Calculated properties

## CaHfSb (P4/nmm)
PBEsol results
electron-phonon resistivity at 300 K: 23.8 uOhm cm

## Ca2SeF2 (I4/mmm)
PBEsol results
remark: doubtful: it relaxed to a cell whose proportions differ from the given one's by over 8%
cell volume per atom: 17.1 Å^3/atom

## FrCs3Br4Cl4 (Amm2)
r2SCAN results
polycrystalline shear wave velocity: 1.146 km/s
θ_D from the mean sound velocity: 109.0 K

## ordered Mg0.5Zn0.5S (I-42d)
OFR2 results
cell volume per atom: 20.8 Å^3/atom

## Ir2CdAl (P4/mmm)
rev-vdW-DF2 results
θ_D from the mean sound velocity: 306.4 K

## MgIn3 (Pm-3m)
HSE06 results
theoretical band-gap energy: 0.00 eV

## fergusonite YNbO4 (C2/c)
PBEsol results
theoretical band-gap energy: 3.57 eV
measured: band gap = 4.56 eV (monoclinic fergusonite, powder, 300 K, diffuse reflectance)

## RbKF2 (Fm-3m)
r2SCAN results
formation energy per atom: -2.83 eV per atom

## Rb2SCl4I2 (I4/mmm)
r2SCAN results
volumetric mass density: 3.433 g/cc
avg. NN distance r_NN: 2.738 Å
a-axis lattice constant: 8.085 Å
unit cell dimension c: 8.859 Å
⟨d⟩ from the S site to its 4 NNs: 2.336 Å

## InB3N4 (P-43m)
SCAN results
remark: doubtful
hole eff. mass (directional harmonic avg.): 0.911 m₀

## BaB2GeO6 (R-3), -0.75% uniaxial strain along [0001]
r2SCAN+D3(BJ) results
remark: without LO-TO splitting
highest-frequency Γ mode without LO–TO splitting: 1247 cm-1

## Nb3N5 (Cmcm)
HSE06 results
cell volume per atom: 12.7 Å^3/atom

## SrAg2PbS4 (I-42m)
r2SCAN results
cell volume per atom: 23.7 Å^3/atom

## fluorite-type NiSi2
r2SCAN results
density of states N(E) averaged over approximately E_F ± 0.4 eV: 0.266 states/eV per atom

## Ti3Ir2PdGaAl2 (Amm2)
PBEsol results
bulk modulus B_0: 182 GPa

## LiBaBO3 (C2/m)
OFR2 results
hole eff. mass (directional harmonic avg.): 2.972 m₀

## CrWMo2Pt8 (I4/mmm)
HSE06 results
remark: doubtful: the cell and its end members may not have kept one structure
formation energy referenced to the P4/mmm phases of WMoPt4 and CrMoPt4: -103.1 meV per atom

## BeZnSnPbAs4 (I-4)
MACE-MPA-0 (machine-learned potential) results
G_H: 25.02 GPa
VRH-averaged elastic modulus E: 65.81 GPa
C11: 80.45 GPa
C12: 47.08 GPa
C13: 48.63 GPa
C33: 84.90 GPa

## MoAs2 (C2/m), +1.6% biaxial strain in the (001) plane
PBEsol results
remark: without LO-TO splitting
highest-frequency Γ mode without LO–TO splitting: 293 cm-1

## Nb2Mo4IrPt (Pmmm)
PET-OMat-S (machine-learned potential) results
cell volume per atom: 16.2 Å^3/atom

## Cd5SnS4Te2 (P3m1)
LDA results
remark: doubtful: the gap is so narrow that the bands may be crossed or inverted
theoretical band-gap energy: 0.03 eV

## Fe2AlSi (P4/mmm), -3.6% biaxial strain in the (100) plane, other dimensions held
PBEsol results
minimum optical phonon frequency ω_min at the Γ point (imaginary modes negative): 250.1 cm-1

## ordered In0.25Ga0.75P0.75As0.25 (R3m)
PBEsol results
remark: without LO-TO splitting
highest-frequency Γ mode without LO–TO splitting: 362 cm-1

## YRhGe3 (I4mm)
OFR2 results
density of states N(E) averaged over approximately E_F ± 0.2 eV: 0.292 states/eV per atom